Simulation summary

BiCuOSe (P4/nmm, No. 129)
functional: r2SCAN0
calculated band gap Eg: 2.0 eV
measured: band gap 0.8 eV (ZrCuSiAs type)

Na6Si3OS8 (P21/c, No. 14), based on the r2SCAN crystal structure
functional: an optimally tuned hybrid
calculated band gap Eg: 6.0 eV
measured: Na6Si3OS8 (monoclinic): band gap 3.57 eV

Pb2O3 (lead oxide) (P21/c, No. 14)
functional: r2SCAN meta-GGA
calculated band gap Eg: 1.4 eV

CsGeB3O7 (Pna21, No. 33)
functional: revPBE+D3
calculated band gap Eg: 4.8 eV
measured: band gap 5.76 eV

wurtzite BeO (P63mc), on the r2SCAN structure
functional: G0W0@r2SCAN
calculated band gap Eg: 11.2 eV
measured: band gap 10.6 eV (wurtzite)

BaCu2GeS4 (P3121), on the r2SCAN structure
functional: an optimally tuned hybrid with spin-orbit coupling
calculated band gap Eg: 2.7 eV
measured: band gap 2.47 eV (powder)

RbSb (rubidium antimonide) (P212121, No. 19)
functional: HSE06, corrected for spin-orbit coupling
calculated band gap Eg: 1.1 eV
measured: band gap 0.88 eV

defect chalcopyrite CdIn2Te4 (I-4, No. 82)
functional: r2SCAN meta-GGA
calculated band gap Eg: 1.3 eV
measured: band gap 1.15 eV (indirect)